First-principles data

r²SCAN gives Ta2Si [I4/mcm] an orientation-averaged linear expansion coefficient α(300 K) of 5.5 ppm/°C, a mean coefficient of linear thermal expansion from 300 to 1000 K of 6.0 ppm/°C, a coefficient of thermal expansion at 300 K in the full quasiharmonic approximation of 5.7 ppm/°C, a Gruneisen constant at 300 K of 1.60, a thermal pressure slope α_V·K_T at 300 K of 3.8 MPa/K and a zero-point volume expansion of 0.28 % of volume.
r2SCAN+U predicts that trirutile O6Ta2V has an orientation-averaged linear expansion coefficient α(300 K) of 4.1 ppm/°C, a mean coefficient of linear thermal expansion from 300 to 1000 K of 5.2 ppm/°C, a coefficient of thermal expansion at 300 K in the full quasiharmonic approximation of 4.2 ppm/°C, a Gruneisen constant at 300 K of 0.93, a thermal pressure slope α_V·K_T at 300 K of 2.5 MPa/K and a zero-point volume expansion of 0.50 % of volume.
r²SCAN predicts that monoclinic N3NbSr2 [#15] has an orientation-averaged linear expansion coefficient α(300 K) of 9.7 ppm/°C, a mean coefficient of linear thermal expansion from 300 to 1000 K of 10.5 ppm/°C, a coefficient of thermal expansion at 300 K in the full quasiharmonic approximation of 10.3 ppm/°C, a Gruneisen constant at 300 K of 1.15, a thermal pressure slope α_V·K_T at 300 K of 2.2 MPa/K and a zero-point volume expansion of 0.52 % of volume.
r²SCAN gives tetragonal AlInP2 [#122] an orientation-averaged linear expansion coefficient α(300 K) of 4.3 ppm/°C, a mean coefficient of linear thermal expansion from 300 to 1000 K of 5.1 ppm/°C, a coefficient of thermal expansion at 300 K in the full quasiharmonic approximation of 4.3 ppm/°C, a Gruneisen constant at 300 K of 0.64, a thermal pressure slope α_V·K_T at 300 K of 1.0 MPa/K and a zero-point volume expansion of 0.45 % of volume.
r²SCAN predicts that cubic BMg8Pt4 [#227] has an orientation-averaged linear expansion coefficient α(300 K) of 11.0 ppm/°C, a mean coefficient of linear thermal expansion from 300 to 1000 K of 11.9 ppm/°C, a coefficient of thermal expansion at 300 K in the full quasiharmonic approximation of 11.6 ppm/°C, a Gruneisen constant at 300 K of 1.41, a thermal pressure slope α_V·K_T at 300 K of 3.0 MPa/K and a zero-point volume expansion of 0.57 % of volume.
r²SCAN predicts that LiNbO3-type ZnSnO3 [R3c] has an orientation-averaged linear expansion coefficient α(300 K) of 7.3 ppm/°C, a mean coefficient of linear thermal expansion from 300 to 1000 K of 8.7 ppm/°C, a coefficient of thermal expansion at 300 K in the full quasiharmonic approximation of 7.5 ppm/°C, a Gruneisen constant at 300 K of 1.44, a thermal pressure slope α_V·K_T at 300 K of 4.1 MPa/K and a zero-point volume expansion of 0.69 % of volume.
r²SCAN gives Bi2Ge3O9 [P63/m] an orientation-averaged linear expansion coefficient α(300 K) of 4.5 ppm/°C, a mean coefficient of linear thermal expansion from 300 to 1000 K of 5.5 ppm/°C, a coefficient of thermal expansion at 300 K in the full quasiharmonic approximation of 4.6 ppm/°C, a Gruneisen constant at 300 K of 0.31, a thermal pressure slope α_V·K_T at 300 K of 0.65 MPa/K and a zero-point volume expansion of 0.48 % of volume.
r²SCAN predicts that tetragonal O4SiZr [#141] has an orientation-averaged linear expansion coefficient α(300 K) of 2.9 ppm/°C, a mean coefficient of linear thermal expansion from 300 to 1000 K of 4.0 ppm/°C, a coefficient of thermal expansion at 300 K in the full quasiharmonic approximation of 2.9 ppm/°C, a Gruneisen constant at 300 K of 0.75, a thermal pressure slope α_V·K_T at 300 K of 1.9 MPa/K and a zero-point volume expansion of 0.57 % of volume. When it is measured, the linear thermal expansion coefficient is 3.4 10⁻⁶/K (powder, 298 K) and the Grüneisen parameter is 1.071 (zircon, 298 K).